Calculated properties

In₆MgSn₂ (P3̄m1, trigonal) was studied in r2SCAN, where its In 5s projected DOS at the Fermi level (states/eV per In atom) equals 0.096, its In 5p projected DOS at the Fermi level (states/eV per In atom) equals 0.23, its Sn 5s projected DOS at the Fermi level (states/eV per Sn atom) equals 0.051 and its Sn 5p projected DOS at the Fermi level (states/eV per Sn atom) equals 0.33.

Ag₂Cr₃NiSe₈ (R3̄m, rhombohedral) was studied in r2SCAN (remark: metallic, and in good metals electrons carry most of the heat), where its Pugh's ductility index (B/G) equals 4.27, its longitudinal speed of sound equals 4.03 km s⁻¹, its transverse elastic wave velocity vt equals 1.71 km s⁻¹, its Debye velocity equals 1.93 km s⁻¹, its Debye temp. equals 207 K and its minimum lattice thermal conductivity equals 0.54 W/m-K.

Within r2SCAN+U+rVV10, Cl₆NiTc (P3̄1m, trigonal) is found to have a ΔEf of -0.96 eV atom⁻¹.

BLiO₆Si₂ (Ibam, orthorhombic) was studied in r2SCAN, where its electron effective mass equals 0.58 m_0.

C14 GdRu₂ was studied in r2SCAN, where its modulus of elasticity in shear equals 28.5 GPa, its Young's modulus (Y) equals 80.7 GPa, its Poisson ratio (ν) equals 0.42, its ρ equals 11.1 g/cm^3, its bulk modulus under hydrostatic loading equals 161 GPa and its universal elastic anisotropy index equals 0.09.

Within r2SCAN, BaSrPdO4 (I4mm) is found to have an Im ε_inter at ħω = 3 eV of 5.2 and an Im ε_inter at ħω = 5 eV of 2.0.

Within r2SCAN, Nb₆NiSn₂ (P6̄2m, hexagonal) is found to have a real part of the dielectric function at 633 nm of 5.1 and an ε2 at 633 nm of 26.

Within r2SCAN+rVV10, Bi₂CdGe (I4̄2d, tetragonal) is found to have a mean Bader atomic volume of cadmium of 28.7 Å3, a mean Bader atomic volume of germanium of 27.5 Å3 and a mean Bader atomic volume of bismuth of 40.3 Å3.

Within r2SCAN, Ca2GeO4 (Pnma) is found to have an elastic stiffness constant C44 of 54.8 GPa, an elastic stiffness constant C55 of 55.4 GPa and an elastic stiffness constant C66 of 44.4 GPa.

Within r2SCAN+U, CrHoO₆Te (P3̄1c, trigonal) is found to have an effective mass of electrons in the (001) plane of 0.83 m_0 and a me* along c of 1.1 m_0.

IrRu₅W₂ (Amm2, orthorhombic) was studied in r2SCAN, where its modulus of elasticity in shear equals 195 GPa, its Young's modulus (Y) equals 492 GPa, its Poisson ratio (ν) equals 0.26, its ρ equals 15.7 g/cm^3, its bulk modulus under hydrostatic loading equals 343 GPa and its universal elastic anisotropy index equals 0.03.

Rb2K3TlF6 (C2/m) was studied in r2SCAN shifted to the HSE06 gap, where its refractive index n (λ → ∞) equals 1.54, its high-frequency dielectric constant ε∞ equals 2.36, its 589 nm refractive index equals 1.55, its static electronic birefringence equals 0.013, its Δn at 589 nm equals 0.017 and its Abbe value equals 41.

MgNiSc₃ (P2₁/m, monoclinic) was studied in r2SCAN, where its ΔEf equals -0.14 eV atom⁻¹.

EuAu3(CN)6·3H2O (P63/mcm) was studied in r2SCAN+rVV10, where its modulus of the hydrogen nuclear quadrupole coupling e²Qq/h equals 0.265 MHz and its highest NQR transition frequency for H equals 0.208 MHz.

Within r2SCAN, GaNSr (P4/nmm, tetragonal) is found to have a modulus of the gallium nuclear quadrupole coupling e²Qq/h of 86.5 MHz, a highest NQR transition frequency for Ga of 43.3 MHz, a nitrogen electric field gradient (Vzz) of 1.79 ×10²¹ V/m², a η of the EFG at N of 0.00, a modulus of the nitrogen nuclear quadrupole coupling e²Qq/h of 0.885 MHz and a highest NQR transition frequency for N of 0.664 MHz.

Within r2SCAN, Sb₅Sc₄Ti (I4/mmm, tetragonal) is found to have a Sb 5p orbital occupancy per atom of 4.0 and an occupied Sb 5p band centre relative to EF of -2.75 eV.

Within r2SCAN+rVV10, TiSbO3Cl (C2/m) is found to have an electron effective mass parallel to the layers of 1.4 m_0, an electron effective mass for density of states calculations of 3.5 m_0, a NC (300 K) of 1.7e+20 cm^-3, an energy separation between the two lowest conduction bands of 0.22 eV, an effective mass of holes of 2.1 m_0 and an in-plane hole mass of 1.5 m_0.

Within r2SCAN, Ba3Pt2Ag2Zn4 (P-3m1) is found to have a Ba 5p orbital occupancy per atom of 6.0, an occupied Ba 5p band centre relative to EF of -13.88 eV, a Pt 5d orbital occupancy per atom of 9.5, an occupied Pt 5d band centre relative to EF of -2.89 eV, an Ag 4d orbital occupancy per atom of 9.9 and an occupied Ag 4d band centre relative to EF of -5.16 eV.

Within r2SCAN+rVV10, Rb2Na2CeSe4 (C2/m) is found to have an electron effective mass for density of states calculations of 33 m_0, a NC (300 K) of 4.7e+21 cm^-3, an energy separation between the two lowest conduction bands of 0.01 eV, an effective mass of holes of 3.4 m_0, an effective hole mass for density of states calculations of 5.5 m_0 and a valence-band effective DOS at room temperature of 3.3e+20 cm^-3.

VTe4I (P-1) was studied in r2SCAN+rVV10, where its smallest tellurium–tellurium separation d_min equals 2.75 angstrom, its NN V–Te separation equals 2.75 angstrom and its NN Te–I separation equals 3.21 angstrom.

Within r2SCAN, HgIn₈ (I4/mmm, tetragonal) is found to have a mean Bader atomic volume of mercury of 27.3 Å3 and a mean Bader atomic volume of indium of 25.7 Å3.

Within r2SCAN+rVV10, C₁₂H₁₆Br₂N₂Na₂O₇S₂ (C2, monoclinic) is found to have an effective hole mass for density of states calculations of 23 m_0, a valence-band effective DOS at room temperature of 2.8e+21 cm^-3 and an energy separation ΔE to the next valence band of 0.00 eV.

ZrRh4Zn3 (P4/mmm) was studied in r2SCAN, where its mean Bader atomic volume of zirconium equals 11.8 Å3, its mean Bader atomic volume of rhodium equals 17.2 Å3 and its mean Bader atomic volume of zinc equals 11.1 Å3.

YNi4Sn (Cmmm) was studied in r2SCAN, where its modulus of elasticity in shear equals 66.4 GPa, its Young's modulus (Y) equals 173 GPa, its Poisson ratio (ν) equals 0.30, its ρ equals 8.17 g/cm^3, its bulk modulus under hydrostatic loading equals 147 GPa and its universal elastic anisotropy index equals 0.43.

Gd2RuB6 (Pbam) was studied in r2SCAN, where its modulus of elasticity in shear equals 177 GPa, its Young's modulus (Y) equals 410 GPa, its Poisson ratio (ν) equals 0.16, its ρ equals 8.10 g/cm^3, its bulk modulus under hydrostatic loading equals 199 GPa and its universal elastic anisotropy index equals 0.09.

Ba2Ir2Al3 (C2/m) was studied in r2SCAN, where its real part of the dielectric function at 633 nm equals -2.0 and its ε2 at 633 nm equals 12.

Within r2SCAN+rVV10, Co₂PdSe₆ (C2/m, monoclinic) is found to have an optical absorption per unit volume of a small spherical particle in water between 400 and 700 nm of 15 μm²/μm³ and an optical absorption per unit volume of a small spherical particle in water between 700 and 1350 nm of 5.4 μm²/μm³.

Within r2SCAN+rVV10, CuV4Te8 (F-43m) (remark: metallic, and in good metals electrons carry most of the heat) is found to have a Pugh's ductility index (B/G) of 2.16, a longitudinal speed of sound of 3.69 km s⁻¹, a transverse elastic wave velocity vt of 1.97 km s⁻¹, a Debye velocity of 2.20 km s⁻¹, a Debye temp. of 224 K and a minimum lattice thermal conductivity of 0.50 W/m-K.

AsMoTi (P6̄2m, hexagonal) was studied in r2SCAN, where its optical absorption per unit volume of a small spherical particle in water between 400 and 700 nm equals 9.0 μm²/μm³ and its optical absorption per unit volume of a small spherical particle in water between 700 and 1350 nm equals 2.7 μm²/μm³.

Experimentally, Be3Mn4O12SSi3 (P-43n) has a volume of 12.14 Å³/atom (diffraction). Be₃Mn₄O₁₂SSi₃ (P4̄3n, cubic) was studied in r2SCAN+U, where its volume per atom equals 12.4 Å³ per atom.

Within r2SCAN, Al₈EuFe₄ (I4/mmm, tetragonal) is found to have a mean atoms-in-molecules (AIM) charge on Eu of 1.16 e, a mean atoms-in-molecules (AIM) charge on Fe of -1.65 e and a mean atoms-in-molecules (AIM) charge on Al of 0.68 e.

Within r2SCAN, AlCu₈Zn₂ (C2/m, monoclinic) is found to have a volume per atom of 12.0 Å³ per atom.